Simulation summary

Formula  Space group  Case  Method  Remark  Result  lab value
Ir2Si  Fm-3m, No. 225  -  LDA  without LO-TO splitting  highest zone-center phonon frequency 394 cm⁻¹  -
molybdenum diphosphide  C2/m, No. 12  under biaxial strain of -1.5% in the (001) plane  r2SCAN  -  lattice constant a 8.351 Å; lattice constant b 3.122 Å; lattice constant c 7.524 Å; density 6.097 g/cm³; mean distance to the nearest neighbour 2.374 Å; shortest distance from P to its first shell of neighbours 2.179 Å  MoP2 (C2/m): c = 7.472 Å (X-ray diffraction, on the paper's own axes)
yttrium niobate  P2/c, No. 13  -  HSEsol+SOC  -  hole mass (harmonic mean over directions) 1.624 m_e; shear modulus (Hill average) 77.83 GPa; Young's modulus (Hill average) 202.8 GPa; highest zone-centre vibration of the computed cell 834.2 cm⁻¹; Poisson's ratio (Hill average) 0.303; longitudinal speed of sound in a polycrystal 6.922 km/s  -
delafossite cuprous aluminate  R-3m, No. 166  +3% equibiaxial strain in (10-10), other strain components zero  r2SCAN  -  static dielectric constant 10  unstrained CuAlO2 (R-3m): static permittivity = 9.3 (single crystal, in the basal plane, infrared reflectance and fringe fit)